Ac2SiO4Te in Pbcm, (010) surface
functional: band alignment in G0W0 (on r2SCAN's bands)
G0W0 ionization potential of the most stable surface: 6.07 eV
G0W0 electron affinity: 1.87 eV

Mg5InBi4 in P-3m1, (0001) surface, slab: large
functional: r2SCAN
E_ads(Cl) from r2SCAN: -1.14 eV

SrMgTaN3 in Cmcm
functional: r2SCAN
net spin moment: 0.0 μ_B/atom

Li2Mg2Hg3Al2S9(-312) surface in P1
functional: r2SCAN+rVV10
surface energy σ: 0.7 J/m^2

Mg2HfSn2Se8 in P21, (001) surface
functional: r2SCAN+rVV10
surface energy σ: 0.3 J/m^2

CaCe2NdAl3SiO12 in C2/c
functional: r2SCAN+U
mass density: 6.13 g cm⁻³
ΔE vs. competing phases: 46 meV per atom

PbO in P4/ncc
functional: r2SCAN
mass density: 7.33 g cm⁻³
ΔE vs. competing phases: 22 meV per atom
E_coh per atom: 4.03 eV per atom
experiment: PbO (phase not stated): density 9.25 g/cm³ (powder), cohesive energy 661.5 kJ/mol (standard enthalpy of atomisation at 298 K)

ordered BeTe0.5Se0.5 in I-42d
functional: G₀W₀@r2SCAN (with r2SCAN's spin-orbit coupling added)
calculated direct bandgap Eg,dir (G0W0 with SOC): 3.42 eV
calculated direct QP gap minus fundamental QP gap (G_0W_0, SOC included): 0.00 eV

Ga2S3 in Imm2
functional: r2SCAN
V/N: 22 Å³/atom
experiment: Ga2S3 (Cc): volume 21.34 Å³/atom (294 K, diffraction)

Ca5(PO4)3F in P63/m
functional: a hybrid's calculation of manganese's light (HSE06 ΔSCF on r2SCAN+U's structure, scaled to measurement)
Mn²⁺ photoluminescence (PL) energy: 2.31 eV

KGaTi2O6 in Cmcm
functional: r2SCAN+rVV10
incompressibility: 82 GPa

CuZr4Se4S4 in F-43m
functional: r2SCAN
net spin moment: 0.0 μ_B/atom